When Ga5Y3O12 (Ia-3d) is measured, the optical gap is 5.93 eV (8 K, host exciton peak). According to r2SCAN with spin-orbit coupling, yttrium gallium garnet (Ga5Y3O12) (r2SCAN-optimized structure) has a theoretical VBM–CBM gap of 4.26 eV.